Computed values

With r²SCAN+rVV10, we obtain for Al2C2Sr [P-3m1, #164] a V/N of 14.0 Å3/atom. With r2SCAN, we obtain for NbW [Cmmm, #65] a V/N of 16.8 Å3/atom. With r²SCAN+rVV10, we obtain for CsIBr [I4/mmm] a V/N of 47.0 Å3/atom. With r²SCAN+rVV10, we obtain for Li2Ge3ON4 [Pca21] a V/N of 10.9 Å3/atom. Calculations on NaHgAs [Cmcm] with r²SCAN+rVV10 yield a V/N of 25.8 Å3/atom. With r2SCAN, we obtain for CdSnF6 [R-3] a V/N of 15.0 Å3/atom. Measurements on CdSnF6 (R-3) find a volume of 15.06 Å³/atom (diffraction). Calculations on Cl6NiRb2 [Fm-3m, #225] with r²SCAN+rVV10 yield a V/N of 25.1 Å3/atom. With PBE, we obtain for Sc3SnC [Pm-3m] a V/N of 18.6 Å3/atom.